DFT results

We ran HISS on InGa3P2Sb2 (P3m1) and found that its mean atomic volume is 25.4 Å^3/atom.
When Ti2RhCuAl2 intermetallic (P-6m2) is calculated with HSE06, the mean atomic volume is 14.6 Å^3/atom.
We ran r²SCAN on NbIr intermetallic (Cmcm) and found that its mean atomic volume is 16.4 Å^3/atom. In the lab, NbIr (P4/mmm) shows a volume of 15.67 Å³/atom (diffraction).
We ran PET-OMat-S (machine-learned potential) on Cu3Al2NiO6 (copper aluminum nickel oxide) (C2/m) and found that its mean atomic volume is 10.5 Å^3/atom.